* rhombohedral tin(IV) sulfide (space group No. 166), Si substitutional on Sn (Si_Sn) (site 1 of 2), 1 in every 12 substituted: rVV10 substitutional energy 0.22 eV
* corundum-type titanium sesquioxide (space group No. 167): r2SCAN meta-GGA C33 321.1 GPa, C44 112.3 GPa, Poisson's ratio ν_H in the Hill approximation 0.317, longitudinal wave speed c_L in a polycrystal 8.841 km/s, transverse wave speed c_T in a polycrystalline solid 4.581 km/s, Debye temperature (elastic) 701.4 K [expt.: Poisson's ratio 0.302 (α-Al2O3 type, 296 K, Hill average of single-crystal constants, ultrasonic pulse), longitudinal speed of sound 8.523 km/s (α-Al2O3 type, 300 K, Hill average of single-crystal constants, ultrasonic pulse), transverse speed of sound 4.543 km/s (α-Al2O3 type, 296 K, Hill average of single-crystal constants, ultrasonic pulse), Debye temperature 674 K (calorimetric, specific heat)]
* orthorhombic Zn2MgS2Se (space group No. 44): DFT (PBEsol) computed largest gap near E_F 2.001 eV, computed ε(lowest unoccupied) − ε(highest occupied) 2.001 eV
* triclinic GaIn5Sb6 (space group No. 1), Pb substitutional on In (Pb_In) (site 2 of 3), 1 in every 15 substituted: DFT (PBEsol) unit-cell edge length a 6.476 Å, unit-cell parameter b 7.909 Å, c-axis length 9.175 Å, average distance from the dopant site to its 4 nearest neighbors 2.940 Å, relative change in volume per atom 1.105 %
* monoclinic SnTiHfS6 (space group No. 8): DFT-LDA ΔH_mix relative to HfSn2S6 (C2/m) and HfTi2S6 (C2/m) 20.73 meV per atom, harmonic average of the effective mass of holes over crystal directions 0.823 m_0
* ikunolite (Bi4S3), Se substitutional on S (Se_S) (6-fold site), 1 in every 12 substituted: vdW-DF2 (remark: doubtful: it includes the strain energy of another functional's geometry) substitutional energy 0.37 eV
* W5Si3 (space group C2/c): HSE12s electronic density of states near the Fermi level (within about 0.4 eV) 0.482 states/eV per atom
* monoclinic NiZr4S8 (space group No. 12), (100) slab, d_slab = 4.2 Å: DFT (PBEsol) electronic density of states near the Fermi level (within about 0.2 eV) 0.538 states/eV per atom
* orthorhombic scandium sesquisulfide (space group No. 70), La substitutional on Sc (La_Sc) (site 2 of 2), 1 in every 16 substituted: r²SCAN+SOC (remark: doubtful: it includes the strain energy of another functional's geometry) substitutional energy 0.07 eV
* ScRuGa3 (space group Pm-3m), Sn substituting for Ga (14-fold site), 1 in 18: DFT-LDA (remark: doubtful: it includes the strain energy of another functional's geometry) substitutional energy -0.12 eV
* orthorhombic Sn2MnSbO8 (space group No. 65), neutral vacancy on the O sublattice (V_O) (next to 1 Mn, 1 Sb and 1 Sn), 24-atom supercell: DFT (PBEsol) electronic density of states near the Fermi level (within about 0.4 eV) 0.149 states/eV per atom, spin polarization around the Fermi energy 48.54 %, net μ_spin per cell 7.983 μB, largest single-site spin moment (m_max) 3.312 μB
* orthorhombic IrCa2Sr (space group No. 63), (001) slab, d_slab = 18.4 Å: HSE06 hybrid DFT WF 2.78 eV
* orthorhombic CdK2CsF5 (space group No. 71), (010) slab, d_slab = 9.6 Å: HSEsol (remark: doubtful: it includes the strain energy of another functional's geometry) E_surf 0.46 J/m^2
* orthorhombic iridium sesquisulfide (space group No. 60), Co substitutional on Ir (Co_Ir), 1 in every 16 substituted: r2SCAN meta-GGA unit-cell edge length a 8.488 Å, unit-cell parameter b 6.011 Å, c-axis length 6.150 Å, average distance from the dopant site to its 6 nearest neighbors 2.327 Å, relative change in volume per atom -0.708 %
* ScSb3Se4Te2, sheet: DFT (PBEsol) (remark: doubtful) ionization energy 5.59 eV
* hexagonal Co3Ru3W2 (space group No. 187), neutral vacancy on the W sublattice (V_W) (site 1 of 2), 24-atom supercell: r2SCAN meta-GGA electronic density of states near the Fermi level (within about 0.4 eV) 0.927 states/eV per atom, spin polarization around the Fermi energy -29.92 %, net μ_spin per cell 13.85 μB, largest single-site spin moment (m_max) 1.677 μB